Compound  Symmetry  Theory  Volume [Å³ per atom]  expt.
tetragonal NbRh  #123  GGA-PBEsol  15.3  volume = 15.38 Å³/atom (diffraction)
orthorhombic AlGaAsN  #25  PET-OMat-S (machine-learned potential)  16.6  -
SnSeS  P2/m  r2SCAN+D3(BJ)  24.7  -
orthorhombic Sn2ZrGeSi4O16  #69  MACE-MPA-0 (machine-learned potential)  10.1  -
monoclinic Ge4Si  #12  GGA-PBE  23.2  -
alpha-caesium lead bromide  -  r²SCAN  42.0  volume = 40.45 Å³/atom (diffraction)
monoclinic W2SSe2Te  #8  rev-vdW-DF2  21.3  -
triclinic TiGeSi2N4O2  #1  AM05  13.6  -
monoclinic Ni4SiGe3  #11  PET-OMat-S (machine-learned potential)  13.3  -
cubic LuAuSn  #216  GGA-PBE  24.6  volume = 23.58 Å³/atom (diffraction)
Ni4GeSi3  Pm  SevenNet-0 (machine-learned potential)  12.6  -
cubic In4Sb3P  #215  DFT-LDA  31.3  -
monoclinic TiIrSi2  #11  r²SCAN  14.2  -
rhombohedral NaTaN2  #166  GGA-PBEsol  11.8  -
orthorhombic Zn5S3SeTe  #44  PET-OMat-S (machine-learned potential)  22.6  -
monoclinic In4Te2SeS  #6  PET-OMat-S+D3(BJ) (machine-learned potential)  31.5  -
magnesium aluminium oxide spinel  -  MACE-MPA-0 (machine-learned potential)  9.7  volume = 9.87 Å³/atom (diffraction)
WMo2C3  P-6m2  r²SCAN  10.4  -
monoclinic SbAs2P  #6  PW91  24.9  -
orthorhombic Zn4Se2STe  #25  Stillinger-Weber (force field)  23.5  -
orthorhombic Cd3Se2S  #44  GGA-PBE  28.5  -
monoclinic TaWSe4  #12  optB88-vdW  22.2  -
cuprite (red copper oxide)  -  PET-OMAD-S (machine-learned potential)  12.6  volume = 12.97 Å³/atom (diffraction)
monoclinic Cd2HfSnO6  #8  revPBE  14.7  -